Simulation summary

| formula | symmetry | system | observed | method | average volume per atom [Å³ per atom] |
|---|---|---|---|---|---|
| MgZnNI | R3m | - | - | r2SCAN+SOC | 17.1 |
| Ge$_3$LaRh | I4mm | (110) biaxial strain, ε = -1.2% | - | PBEsol | 19.1 |
| W3Mn3Pt2 | P-6m2 | - | - | PBEsol | 13.7 |
| B1 SY | - | - | volume = 20.65 Å³/atom (diffraction) | PBE | 21.1 |
| MgO$_2$Zn | R$\bar{3}$m | - | - | MACE-MPA-0 (machine-learned potential) | 9.9 |
| GeSi$_9$ | R3m | - | - | Tersoff (force field) | 20.3 |
| Hg$_2$SSe | P3m1 | (0001) biaxial strain, ε = -2.4% | - | LAK | 28.7 |
| Ga4TeSe3 | P3m1 | at 3 GPa | - | PBE+D3(BJ) | 24.0 |